Crystal & Symmetry & System & Method & V/N [A^3/atom] & observed \\
\hline
Pb2P2Te5 & P-3m1 & - & r²SCAN+rVV10 & 29 & - \\
ordered GaTe0.5Se0.5 & #160 & -1.5% biaxial strain in the (0001) plane & DFT (LDA) & 26 & - \\
CaCu2Si2N & #69 & - & DFT (LDA) & 14 & - \\
CsOsF6 & #166 & - & DFT (r2SCAN) & 19 & - \\
CaRu2GeAs & #107 & -0.5% biaxial strain in the (100) plane & r²SCAN+SOC & 18 & - \\
anti-NiAs-type NbN & - & +0.75% uniaxial strain along [1-100] & CHGNet 0.3.0 (machine-learned potential) & 11 & unstrained NbN (P63/mmc): volume = 10.55 Å³/atom (diffraction) \\
CdHfN2 & #166 & - & DFT (LDA) & 12 & - \\
V9Ti2Re & #65 & - & HSE03 & 14 & - \\
ordered Mo2BSn0.5Ge0.5 & #187 & - & DFT-PBEsol & 14 & - \\
ordered BaSn0.5Ge0.5 & #38 & +2.25% biaxial strain in the (001) plane & hybrid DFT (HSE06) & 38 & - \\
MgZn4Se2Te3 & R3m & - & DFT-PBEsol & 27 & - \\
Pb3SnS4 & #166 & at 6 GPa & PBEsol0+SOC & 23 & - \\